DFT results

Compound; Space group; Case; Theory; Remark; Volume per atom [A^3/atom]; experiment
cubic TaPt3; Fm-3m, No. 225; -; r2SCAN; -; 16; TaPt3 (Pmmn): volume 15.39 Å³/atom (diffraction)
monoclinic Hg2Zn3Se3Te2; Cm, No. 8; -; MACE-MPA-0 (machine-learned potential); -; 29; -
monoclinic Y6AsP4Bi; C2/m, No. 12; -; PBEsol; -; 24; -
tetragonal CdZnO2; I4_1/amd, No. 141; pressurized to 10 GPa; PET-MAD-S 1.6 (machine-learned potential); -; 11; -
tetragonal V3WC4; P4/mmm, No. 123; -; PBEsol; -; 9; -
monoclinic In2AlPAs2; Pm, No. 6; under uniaxial strain of +1% in the [001] direction; MACE-MPA-0 (machine-learned potential); -; 26; -
orthorhombic Cu2GaAlSe4; Aem2, No. 39; -; PET-OMAD-S (machine-learned potential); -; 21; -
monoclinic Bi6S2Te7; C2/m, No. 12; -; LDA; doubtful: it relaxed to a cell whose proportions differ from the given one's by over 8%; 31; -